Simulation summary

| Crystal | Symmetry | System | lab value | Theory | Remark | Result |
|---|---|---|---|---|---|---|
| Co2AuCu3Sn6 | P312 | +2.4% [11-20] uniaxial strain | - | PBEsol | - | lattice parameter c 5.108 angstrom; density 9.150 g/cm3; mean NN distance 2.562 angstrom; shortest bond length from Co to its first coordination sphere 2.554 angstrom; longest Co–neighbour distance in the first coordination sphere 2.651 angstrom; average strain perpendicular to the loading direction -0.786 % |
| TlSe-type InGaSe2 | I4/mcm | - | - | PBEsol | doubtful: it includes the strain energy of another functional's geometry | formation energy from the elements -0.51 eV per atom |
| Li2GeMoO6 | R-3 | pressurized to 8 GPa | - | LDA | - | mean atomic volume 8.9 Å3/atom |
| CaPt3O6 | Cmmm | - | - | LAK | - | m_e* 2.32 m₀ |
| Pt4S3Se3Te2 | Pm | +0.8% uniaxial strain along [010] | - | PBEsol | - | longest Pt–neighbour distance in the first coordination sphere 2.672 angstrom; average strain perpendicular to the loading direction -0.407 % |
| cubic BaZrO3 | - | - | Debye temperature = 544 K (from elastic constants, ultrasonic pulse echo) | PBEsol | - | Debye temperature (elastic) 534.6 K |
| BaMnNiF7 | C2 | - | - | PBE+U | - | magnetic moment per atom 0.20 Bohr magnetons per atom |
| Ge3C | P63mc | - | - | PBE | - | density 5.349 g/cm3; mean NN distance 2.146 angstrom; unit-cell parameter a 3.657 angstrom; lattice parameter c 12.32 angstrom; mean distance d_avg of the 4 nearest atoms from the C site 2.146 angstrom |